1. BP (P-6m2): r²SCAN+rVV10 (remark: without LO-TO splitting) highest zone-center phonon frequency 988 cm-1; vs measured: BP (zinc blende, F-43m): highest zone-centre phonon = 794 cm⁻¹ (300 K, Raman scattering)
2. IrCo2Al (Immm), -1% uniaxial strain along [100]: DFT-PBEsol volume 12.0 Å³/atom
3. YInN2 (I4_1/amd): DFT-PBEsol density 7.121 g/cm³, mean distance to the nearest neighbour 2.302 Å, lattice constant a 4.830 Å, lattice constant c 9.267 Å, mean distance from the In site to its 2 nearest neighbours 2.288 Å
4. ordered AlP0.5As0.5 (P-4m2), on the lattice of Ga2PAs: MACE-MPA-0 (machine-learned potential) elastic constant C44 54.64 GPa, Poisson's ratio (Hill average) 0.297, longitudinal speed of sound in a polycrystal 6.902 km/s, transverse speed of sound in a polycrystal 3.711 km/s, elastic Debye temperature 438.9 K
5. Pt (Fm-3m): DFT-PBEsol lattice constant a 3.916 Å, density 21.57 g/cm³, mean distance to the nearest neighbour 2.769 Å, shortest distance from Pt to another atom 2.769 Å; vs measured: a = 3.924 Å (291 K, X-ray diffraction), density = 21.45 g/cm³ (pure)
6. Ti3NiSi4 (Pmc21), -1% biaxial strain in the (001) plane: DFT-PBE longest distance from Si to its first shell of neighbours 2.808 Å, strain normal to the (001) plane 1.221 %
7. MgMnS2 (Cm): PET-OMat-S (machine-learned potential) (remark: not the ground state) formation energy -0.86 eV/atom
8. 2H-CuGaO2 (P6_3/mmc), +0.5% biaxial strain in the (11-20) plane: DFT (LDA) (remark: doubtful) hole mass (harmonic mean over directions) 2.995 m_e